{"formula": "MgAl2SiN4", "sg": "Pmn21", "xc": "r²SCAN", "formation energy [eV/atom]": -1.50}
{"formula": "TaY4N5", "sg": "I4", "xc": "r2SCAN+rVV10", "formation energy [eV/atom]": -1.85}
{"formula": "Nb3TiS6", "sg": "Pm", "xc": "r2SCAN+rVV10", "formation energy [eV/atom]": -1.37}
{"formula": "Be17Nb2", "sg": "R-3m", "xc": "r2SCAN-L", "formation energy [eV/atom]": -0.21}
{"formula": "NaSiB3O7", "sg": "P21", "xc": "r2SCAN+rVV10", "formation energy [eV/atom]": -2.64}
{"formula": "Ni4La7Sb3Te6", "sg": "P31m", "xc": "r2SCAN+rVV10", "formation energy [eV/atom]": -1.29}
{"formula": "BiGa32As8P23", "sg": "P-42m", "xc": "r2SCANh", "formation energy [eV/atom]": -0.50}
{"formula": "SrY3Si4", "sg": "P-1", "xc": "r2SCAN+rVV10", "formation energy [eV/atom]": -0.77}
{"formula": "L12 Cu3Pd", "xc": "r²SCAN", "formation energy [eV/atom]": -0.10}
{"formula": "CoTe3", "sg": "Pnnm", "xc": "r²SCAN", "formation energy [eV/atom]": -0.09}
{"formula": "NiGe2O6", "sg": "P42/mnm", "xc": "HSEsol", "formation energy [eV/atom]": -1.43}
{"formula": "Tc3Mo2WRbCsSb3Se3", "sg": "P21/m", "xc": "r2SCAN+rVV10", "formation energy [eV/atom]": -0.47}
{"formula": "Al3NiBeBO8", "sg": "Pmc21", "xc": "r2SCAN+U", "formation energy [eV/atom]": -2.91}
{"formula": "orthorhombic PtSi", "xc": "r²SCAN", "formation energy [eV/atom]": -0.69, "measured": "formation enthalpy -120 kJ/mol (298.15 K)"}
{"formula": "CuTiH", "sg": "P4/nmm", "xc": "r2SCAN+rVV10", "formation energy [eV/atom]": -0.31}
{"formula": "LuLaO3", "sg": "R3c", "xc": "r²SCAN", "formation energy [eV/atom]": -3.76}